First-principles data

r2SCAN+D3(BJ) predicts that arsenic triiodide (space group R$\bar{3}$) (pressurized to 1 GPa) has a lattice constant a of 7.032 Å, a lattice constant c of 19.78 Å, a density of 5.359 g/cm³, a mean distance to the nearest neighbour of 2.759 Å and a shortest distance from As to its first shell of neighbours of 2.759 Å. Measurements on AsI3 (D0_5, trigonal, R-3) at ambient pressure find a = 7.209, c = 21.449 Å. Measurements on AsI3 (hexagonal, R-3) at ambient pressure find a density of 4.73 g/cm³ (298 K).
PBEsol predicts that Cd2BeS2Se (space group Imm2) has a computed band gap of 1.5 eV.
PBEsol predicts that CdMg$_6$O$_8$Zn (space group P4/mmm) (uniaxial [001] strain of -1%) has a computed smallest direct gap of 3.196 eV.
PBEsol predicts that zinc sulphide (space group P6$_3$mc) (ε$_{biax}$ = +1% in the (0001) plane) has a lattice constant a of 3.827 Å, a lattice constant c of 49.17 Å, a density of 4.152 g/cm³, a mean distance to the nearest neighbour of 2.324 Å, a shortest distance from S to its first shell of neighbours of 2.322 Å and a longest distance from S to its first shell of neighbours of 2.334 Å. Experiment gives unstrained ZnS (16-layer polytype, P63mc) a = 3.82, c = 50.08 Å (diffraction). Experiment gives unstrained ZnS (wurtzite 2H, P63mc) a density of 4.09 g/cm³ (X-ray density).
PBEsol predicts that Br$_6$Cs$_2$GeSn (space group P4/m) (in the Cs$_2$SnGeI$_6$ lattice) has a mean distance to the nearest neighbour of 3.191 Å and a mean distance from the Br site to its 2 nearest neighbours of 2.993 Å.
PBE predicts that Fe5CoSe6 (space group P-3m1) (-0.75% uniaxial strain along [11-20]) has a lattice constant a of 3.806 Å, a lattice constant c of 15.17 Å, a density of 7.124 g/cm³, a mean distance to the nearest neighbour of 2.485 Å, a shortest distance from Se to its first shell of neighbours of 2.495 Å and a longest distance from Se to its first shell of neighbours of 2.593 Å.
LDA predicts that In5Ga3Se8 (space group P3m1) (+3.6% shear strain between [0001] and [1-100]) has an energy relative to the unstrained cell of 0.934 meV/atom and a shear stress of 0.286 GPa.
r2SCAN gives C$_2$SrV$_2$ (space group P4mm) (moments aligned ferromagnetically) a density of states within about 0.4 eV of the Fermi level of 0.518 states/eV per atom, a spin polarisation near the Fermi level of 12.33 % and a largest spin moment on one atom of 0.599 μB.